Simulation summary

rock-salt VN in Fm-3m; DFT (PBE); volume: 8.7 Å³/atom [experiment: volume 8.77 Å³/atom (diffraction)]
ZnSnSb2 in I-42d, #122; DFT-LDA; volume: 30.1 Å³/atom
TlTaS3 in Pnma, #62; revPBE+D3; volume: 22.1 Å³/atom [experiment: volume 22.97 Å³/atom (diffraction)]
rhombohedral PrAlO3; AM05; volume: 10.7 Å³/atom [experiment: volume 10.78 Å³/atom (diffraction)]